Computed values

## AsBa [Pnma]
DFT (PBE) results
volume: 32 Å³/atom

## silver tetrafluoroaurate (AgAuF<sub>4</sub>) [P4/mcc]
HSE06 hybrid DFT results
volume: 17 Å³/atom
experimental value: AgAuF4 (I4/mcm): volume = 15.12 Å³/atom (diffraction)

## BaCu<sub>2</sub>Se<sub>4</sub>Ti [Pbcm]
HSEsol results
volume: 24 Å³/atom

## RbTbTe2 [P6_3/mmc]
DFT (PBE) results
volume: 38 Å³/atom

## F<sub>3</sub>KYb [Pm-3m]
r2SCAN meta-GGA results
volume: 18 Å³/atom

## CrTa2O6 [P21/c]
r2SCAN+U+rVV10 results
volume: 12 Å³/atom
experimental value: volume = 11.64 Å³/atom (diffraction)

## AlCsF<sub>5</sub>Li [P-6m2]
r2SCAN meta-GGA results
volume: 17 Å³/atom

## Fe<sub>3</sub>KO<sub>7</sub>Ti [P312]
r2SCAN+U results
volume: 13 Å³/atom

## SbOCl7 [Cm]
r2SCAN+D4 results
volume: 28 Å³/atom

## CoLi<sub>2</sub>O<sub>4</sub>Zr [I-4m2]
r2SCAN meta-GGA results
volume: 10 Å³/atom

## CsF<sub>6</sub>MoPb [F-43m]
r2SCAN+U results
volume: 20 Å³/atom

## KPtTl [P4/nmm]
r2SCAN meta-GGA results
volume: 29 Å³/atom

## Z-phase CrTaN [P4/nmm]
r2SCAN meta-GGA results
volume: 11 Å³/atom

## BaLi<sub>2</sub> [Imma]
r2SCAN meta-GGA results
volume: 37 Å³/atom

## O<sub>6</sub>Ra<sub>3</sub>Sn [Cmmm]
HSE06 hybrid DFT results
volume: 18 Å³/atom

## radium sulfide (RaS) [Fm-3m]
DFT (PBE) results
volume: 36 Å³/atom

## Si<sub>4</sub>Ta<sub>2</sub>W<sub>3</sub> [P2<sub>1</sub>/c]
r2SCAN meta-GGA results
volume: 15 Å³/atom

## CdNa<sub>4</sub>O<sub>3</sub> [P-1]
r2SCAN meta-GGA results
volume: 15 Å³/atom

## alpha-O<sub>4</sub>Sr<sub>2</sub>V
DFT (PBE) results
volume: 13 Å³/atom
experimental value: volume = 13.22 Å³/atom (diffraction)

## Ca<sub>6</sub>F<sub>40</sub>GeTi<sub>6</sub> [P-1]
r2SCAN+U results
volume: 16 Å³/atom

## Sc2Ti2MnPt5 [Cmcm]
r2SCAN meta-GGA results
volume: 17 Å³/atom

## potassium hexachlorotantalate(IV) (K<sub>2</sub>TaCl<sub>6</sub>) [P2<sub>1</sub>/c]
r2SCAN+rVV10 results
volume: 26 Å³/atom
experimental value: K2TaCl6 (Fm-3m): volume = 27.72 Å³/atom (293 K, diffraction)

## LiCr3O8 [C2/m]
r2SCAN+U results
volume: 12 Å³/atom

## IrMnO<sub>6</sub>Y<sub>2</sub> [P2<sub>1</sub>/c]
r2SCAN meta-GGA results
volume: 11 Å³/atom